| Compound | Symmetry | Case | Functional | Remark | Highest-frequency Γ mode without LO–TO splitting [cm⁻¹] | lab value |
|---|---|---|---|---|---|---|
| BiAuS$_2$ | R-3m | +0.75% isotropic strain within the (0001) plane | WC | without LO-TO splitting | 389 | - |
| Zn$_2$RhGd$_3$ | P4/mmm | - | DFT (PBEsol) | without LO-TO splitting | 140 | - |
| Al$_3$In$_2$As$_3$P$_2$ | R3m | +1% equibiaxial strain in (0001), other strain components zero | DFT (PBEsol) | without LO-TO splitting | 433 | - |
| TaHf$_3$As | Pm-3m | - | MACE-MPA-0 (machine-learned potential) | without LO-TO splitting | 342 | - |
| Mo$_3$WSe$_4$Te$_4$ | P3m1 | +3.38% [1-100]/[11-20] shear strain | SevenNet-l3i5+D3(BJ) (machine-learned potential) | without LO-TO splitting | 327 | - |
| Zn$_3$S$_2$Te | I-4m2 | - | Stillinger-Weber (force field) | without LO-TO splitting | 442 | - |
| Ba$_2$TlNaBr$_6$ | R3 | - | DFT (r2SCAN) | without LO-TO splitting | 132 | - |
| HfAg2Au | I4/mmm | - | WC | without LO-TO splitting | 180 | - |
| AuCrTe$_4$ | P2/m | - | DFT (PBEsol) | not the ground state; without LO-TO splitting | 241 | - |
| Ti2VRh | P4/mmm | - | optPBE-vdW | without LO-TO splitting | 289 | - |
| hexagonal-diamond germanium | - | +3% [0001]/[11-20] shear strain | BEEF-vdW | without LO-TO splitting | 277 | unstrained Ge (4-layer polytype, P63/mmc): highest zone-centre phonon 299 cm⁻¹ (powder, Raman) |
| Ga$_2$AgS$_3$I | Cm | - | DFT (LDA) | without LO-TO splitting | 369 | - |